Calculated properties

compound	space group	method	remark	bulk-to-shear modulus ratio	longitudinal elastic wave velocity (vl) [km/s]	shear sound velocity [km/s]	average sound velocity [km/s]	characteristic Debye temperature Θ [K]	minimal lattice thermal conductivity (k_min) [W m-1 K-1]	measured
HfZn6Zr5	Cmmm	r²SCAN	metallic, and in good metals electrons carry most of the heat	2.20	4.90	2.61	2.91	329	0.81	-
Cu5ScY4	P4/mmm	r²SCAN	metallic, and in good metals electrons carry most of the heat	2.02	4.66	2.54	2.84	311	0.74	-
Sc2Au4Zn5	Fmmm	r²SCAN	metallic, and in good metals electrons carry most of the heat	2.75	4.01	1.99	2.23	254	0.65	-
Na4ThW4O16	I41/a	r²SCAN	-	2.41	3.55	1.84	2.05	245	0.64	-
C4H8Br2CdO4Pb2	P-1	r²SCAN+rVV10	-	2.37	2.56	1.33	1.49	186	0.51	-
BaF6V	P-1	r²SCAN+U	-	2.08	3.85	2.08	2.32	288	0.77	-
CPTiV	P63mc	r²SCAN	metallic, and in good metals electrons carry most of the heat	1.38	9.18	5.57	6.16	807	2.2	-
Ba5MnN5	C2/m	r²SCAN	-	2.06	3.48	1.89	2.11	216	0.48	-
Ni3O16Te3Ti2	Cm	r²SCAN+U	-	1.80	5.66	3.20	3.56	462	1.3	-
InTe	R3m	r²SCAN+rVV10	-	1.70	2.69	1.55	1.72	155	0.30	InTe (I4/mcm): Debye temperature = 169 K (single crystal, calorimetric, T^3 term of the specific heat)
Ga2Ti3Zn4	C2/m	r²SCAN	metallic, and in good metals electrons carry most of the heat	1.41	5.97	3.60	3.99	481	1.2	-
CrGa2Pd4Sc	P4/mmm	r²SCAN	metallic, and in good metals electrons carry most of the heat	3.33	4.77	2.21	2.49	299	0.83	-